Computed values

According to HSE06 + SOC, BiSbTe3 (P2/m) has an intrinsic Seebeck coefficient at 300 K with DOS scattering of -100 μV K⁻¹, an intrinsic Seebeck coefficient at 600 K with DOS scattering of -106 μV K⁻¹ and an intrinsic Seebeck coefficient at 900 K with DOS scattering of -100 μV K⁻¹. When Na3BiO4 (P2/c) is measured, the formation enthalpy is -288 kcal/mol (298 K). According to r2SCAN, Na3BiO4 (P2/c, monoclinic) has an energy above the convex hull of 0.0 meV/atom, an E_coh of 3.64 eV/atom, a density ρ of 5.48 g cm⁻³ and an E_form (SOC) of -1.471 eV/atom. At the r2SCAN + SOC level, electron transport in ZnGeAsP (I2_12_12_1, orthorhombic) shows a maximum S²σ/τ at 300 K for abs(S) ≥ 100 μV/K of 19 ×10¹⁰ W/(m K² s). At the r2SCAN + SOC level, holes in KMgPO4·H2O (Pmn21) (remark: The holes are so heavy that they may hop rather than move in bands, which the calculation assumes) shows a Seebeck coefficient (1e+18 cm⁻³ doping, 300 K) of 866 μV K⁻¹, a Seebeck coefficient (1e+19 cm⁻³ doping, 300 K) of 668 μV K⁻¹, a Seebeck coefficient (1e+20 cm⁻³ doping, 300 K) of 469 μV K⁻¹ and a Seebeck coefficient (1e+21 cm⁻³ doping, 300 K) of 272 μV K⁻¹. According to r2SCAN + SOC, Sr3In5 (Cmcm) (remark: The undoped crystal's own electrons and holes change the coefficient by 10 μV/K or more up to 10²¹ per cm³ at 300 K, up to 10²¹ at 600 K and up to 10²¹ at 900 K, and the second set's often at heavier doping and lower temperature too. Those values hang on the overlap, and on giving electrons and holes the same relaxation time. r2SCAN can close a real gap. HSE06 gives these bands no gap) has an intrinsic Seebeck coefficient at 300 K with DOS scattering of 2 μV K⁻¹, an intrinsic Seebeck coefficient at 600 K with DOS scattering of 5 μV K⁻¹ and an intrinsic Seebeck coefficient at 900 K with DOS scattering of 8 μV K⁻¹. At the r2SCAN level, CaPdSeO6 (P312) shows an ordinary refractive index of 2.399 and a refractive index for light polarized along the c axis of 1.815. According to r2SCAN, ScGeNbO6 (P42nm) has a scandium phonon band centre of 276 1/cm, a germanium phonon band centre of 261 1/cm, a niobium phonon band centre of 245 1/cm and an oxygen phonon band centre of 459 1/cm. At the r2SCAN+rVV10 level, ordered GeSe0.75S0.25 (P-1, triclinic) (at 600 K) shows a median heat-carrier MFP of 17 nm, a median group velocity v_g of the heat carriers of 1.8 km s⁻¹ and a median relaxation time of heat-carrying phonons of 8.2 ps. At the HSE06 + SOC level, electrons in β-SnSe (Cmcm) shows a Seebeck coefficient (1e+18 cm⁻³ doping, 300 K) of -378 μV K⁻¹, a Seebeck coefficient (1e+19 cm⁻³ doping, 300 K) of -189 μV K⁻¹ and a Seebeck coefficient (1e+20 cm⁻³ doping, 300 K) of -57 μV K⁻¹. Measurements on NdFe3(BO3)4 (R32) find a highest zone-centre phonon of 1302 cm⁻¹ (powder, IR absorption in KBr). At the r2SCAN+U level, huntite-type NdFe3(BO3)4 (remark: without LO-TO splitting) shows a highest-frequency Γ mode without LO–TO splitting of 1305 1/cm. According to r2SCAN and r2SCAN+rVV10, BaHI (P4/nmm, tetragonal) has a highest infrared-active longitudinal optical mode frequency of 914 1/cm. At the r2SCAN level, Zr2Pt2GaBi (I-42d) (remark: signs depend on the cell's orientation) shows a r41 Pockels coefficient of -1.58 pm/V and a r63 Pockels coefficient of -1.52 pm/V.